Simulation summary

Y₂CuTe₃Cl [P3m1, No. 156] | r²SCAN | average volume per atom: 30.1 Å³ per atom
Ta2VO3 [P4/mmm] | GGA-PBE | maximum on-site magnetic moment: 0.61 μB | saturation magnetization: 0.11 T | absolute DOS spin polarization at EF: 49 % | lowest energy among non-FM spin configurations, referenced to FM: 1 meV per magnetic atom
Sr₂CdAs₂ (strontium cadmium arsenide) [Cmc2₁, No. 36] | HSE | average volume per atom: 29.1 Å³ per atom; vs measured: volume = 28.52 Å³/atom (150 K, diffraction)
CsCrCoP₂ (cesium chromium cobalt phosphide) [I4̄m2, No. 119] | r²SCAN (remark: the magnetic order is undecided) | total magnetic moment per atom: 0.00 Bohr magnetons per atom
Cs₄Ni₃Cr₃S₈ (cesium nickel chromium sulfide) [Cmm2, No. 35] | GGA-PBE | total magnetic moment per atom: 0.00 Bohr magnetons per atom
K₃BeAlS₄ (potassium beryllium aluminum sulfide) [C2, No. 5] | GGA-PBE | E_form: -1.22 eV atom⁻¹
UMn₂P₂ (uranium manganese phosphide) [I4/mmm, No. 139] | r²SCAN | computed bandgap energy: 0.00 eV
RbFe2SbTe2 [Cmcm] | GGA-PBE | maximum on-site magnetic moment: 2.36 μB | saturation magnetization: 0.00 T | absolute DOS spin polarization at EF: 0.0 % | lowest energy among non-FM spin configurations, referenced to FM: -132 meV per magnetic atom
Ba₂ThSnO₆ (barium thorium tin oxide) [R3̄, No. 148], no spin | r²SCAN | E_form: -3.06 eV atom⁻¹
nickel sulfate (NiSO₄) [Cmcm, No. 63] | GGA-PBE | maximum on-site magnetic moment: 1.58 μB | saturation magnetization: 0.00 T | lowest energy among non-FM spin configurations, referenced to FM: -33 meV per magnetic atom; vs measured: ordered moment = 2.1 μB (CrVO4 type, for Ni, neutron diffraction)
Rb₂KInF₆ (rubidium potassium indium fluoride) [R3, No. 146] | r²SCAN | average volume per atom: 20.0 Å³ per atom; vs measured: Rb2KInF6 (Fm-3m): volume = 18.78 Å³/atom (298 K, diffraction)
pyrochlore Y2Ti2O7 [Fd-3m] | r²SCANh | E_form: -3.68 eV atom⁻¹; vs measured: formation enthalpy = -3.65 eV/atom (powder, 298.15 K, oxide melt solution calorimetry)
LiSiBO₄ [Pc, No. 7] | GGA-PBE | total magnetic moment per atom: 0.00 Bohr magnetons per atom
KBiP₂S₆ [P2₁, No. 4] | GGA-PBE | total magnetic moment per atom: 0.00 Bohr magnetons per atom
BaHf(BO₃)₂ [R3̄, No. 148] | r²SCANh | E_form: -3.23 eV atom⁻¹
copper iron selenide (CuFeSe₂) [Fmm2, No. 42] | r²SCAN | maximum on-site magnetic moment: 3.38 μB | saturation magnetization: 0.00 T | lowest energy among non-FM spin configurations, referenced to FM: -404 meV per magnetic atom
Ag₂Sr₂O₅ (silver strontium oxide) [P4₂/m, No. 84] | a learned potential, which relaxed it where DFT didn't | MLIP equilibrium volume V0: 14.69 Å³ per atom | MLIP formation energy of the MLIP-relaxed structure: -1.400 eV atom⁻¹ | E_hull (ML potential only, no DFT relaxation): 113 meV atom⁻¹
CaSc₂HfO₆ (calcium scandium hafnium oxide) [P2₁, No. 4] | r²SCAN | ρ: 5.64 g/cc | atomisation energy per atom: 7.03 eV atom⁻¹
Rb₂NaAgBr₆ (rubidium sodium silver bromide) [I4/m, No. 87] | r²SCAN+rVV10 | average volume per atom: 31.9 Å³ per atom
rhodium oxyhydroxide (RhO(OH)) [Pmn2₁, No. 31] | r²SCAN | E_form: -1.02 eV atom⁻¹
Y-Pd-In compound Y₅Pd₂In₄ [Pbam, No. 55] | r²SCAN | total magnetic moment per atom: 0.00 Bohr magnetons per atom
CsFeF₅ (cesium iron fluoride) [P4/m, No. 83] | r²SCAN+U | ρ: 3.75 g/cc | energy above the lowest-energy combination of other phases: 4 meV atom⁻¹
Na3YBr6 [P21/c] | r²SCAN | total magnetic moment per atom: 0.00 Bohr magnetons per atom
Lu-Mg-In compound LuMg₂In [P4/mmm, No. 123], no spin | r²SCAN | average volume per atom: 23.2 Å³ per atom